According to vdW-DF2, tetragonal intermetallic RhPtNi$_2$ (P4mm) has a density of states within about 0.2 eV of the Fermi level of 1.751 states/eV per atom, a mean Fermi velocity of 2.454 10⁵ m/s, a spin polarisation near the Fermi level of -14.39 % and a largest spin moment on one atom of 0.488 μB.

At the DFT-HSE06 level, MoW11S6Te18 (P31m) shows a calculated widest gap near the Fermi level of 0.466 eV and a calculated gap between filled and empty levels of 0.466 eV.

At the BEEF-vdW level, a neutral vacancy on the nickel sublattice (site 3 of 4) in monoclinic intermetallic Y$_3$Ni$_8$Ag (Cm) (relative to the pure elements, supercell of 36 atoms) (remark: doubtful: it includes the strain energy of another functional's geometry) shows a formation energy of 1.70 eV.

At the r²SCAN+D3(BJ) level, the tetragonal intermetallic Zn$_7$Al (100) surface (I4/mmm) (5.8 Å thick) shows a surface energy of 1.32 J/m².

According to DFT-r2SCAN, a neutral silicon interstitial in tetragonal Ir$_4$Y$_2$GeSi$_3$ (P$\bar{4}$m2) (relative to the pure elements, supercell of 30 atoms) has a formation energy of 2.24 eV.

At the r²SCAN+SOC level, antimony replacing germanium (9-fold site) in orthorhombic yttrium germanide Y$_5$Ge$_6$ (Cmmm) (1 out of 18) (remark: doubtful: it includes the strain energy of another functional's geometry) shows a substitution energy of 0.10 eV.

According to DFT-PBEsol, a neutral germanium-on-gold antisite (next to 1 Au and 2 Ge) in orthorhombic barium gold germanide Ba$_2$Au$_3$Ge (Pmm2) (calculated in a cell of 24 atoms) has a density of states within about 0.4 eV of the Fermi level of 0.513 states/eV per atom.

At the DFT-r2SCAN level, rhombohedral intermetallic Ti$_2$W$_5$ (R$\bar{3}$m) shows a formation energy of -0.07 eV per atom.

According to DFT-r2SCAN, a (001)-oriented slab of intermetallic ZrIn$_2$ (~14 Å thick, outermost In replaced by Sn) has a calculated band gap of 0.00 eV.

In the lab, GdBiO3 (fluorite-type cubic, Fm-3m) shows a band gap of 2.25 eV (powder, UV-Vis diffuse reflectance). At the DD-RSH-CAM level, monoclinic gadolinium bismuth oxide GdBiO$_3$ (Cm) shows a calculated widest gap near the Fermi level of 4.773 eV, a calculated gap between filled and empty levels of 4.773 eV and a largest spin moment on one atom of 6.972 μB.

According to PET-MAD-S 1.6 (machine-learned potential), the hexagonal scandium indium bismuth nitride Sc$_4$InBiN$_2$ (11$\bar{2}$0) surface (P$\bar{6}$m2) (6.6 Å thick) has a surface energy of 1.22 J/m².

According to DFT-PBEsol, antimony replacing germanium in L21 Co$_2$MnGe (1 out of 8) has a density of states within about 0.4 eV of the Fermi level of 0.405 states/eV per atom, a spin polarisation near the Fermi level of 53.59 %, a net spin moment of the cell of 41 μB and a largest spin moment on one atom of 3.073 μB.

According to DFT-HSE06, a neutral Mn vacancy in MnCoB2 (Pmc21) (32-atom cell, from the pure elements) (remark: doubtful: it includes the strain energy of another functional's geometry) has a formation energy of 0.79 eV.

According to DFT-PBEsol, K2FeRuO6 (R3m) has a density of states within about 0.4 eV of the Fermi level of 0.298 states/eV per atom, a spin polarisation near the Fermi level of -13.26 % and a largest spin moment on one atom of 1.163 μB.

According to DFT-HSE06, a neutral vacancy on the oxygen sublattice (next to 1 Rh and 2 Ta) in monoclinic rhodium tantalum oxide RhTaO$_4$ (P2/c) (relative to the pure elements, supercell of 48 atoms) (remark: doubtful: it includes the strain energy of another functional's geometry) has a formation energy of 4.81 eV.

At the DFT-PBEsol level, the tetragonal copper arsenide Cu$_4$As (110) surface (I4/m) (4.1 Å thick) shows a density of states within about 0.2 eV of the Fermi level of 0.559 states/eV per atom.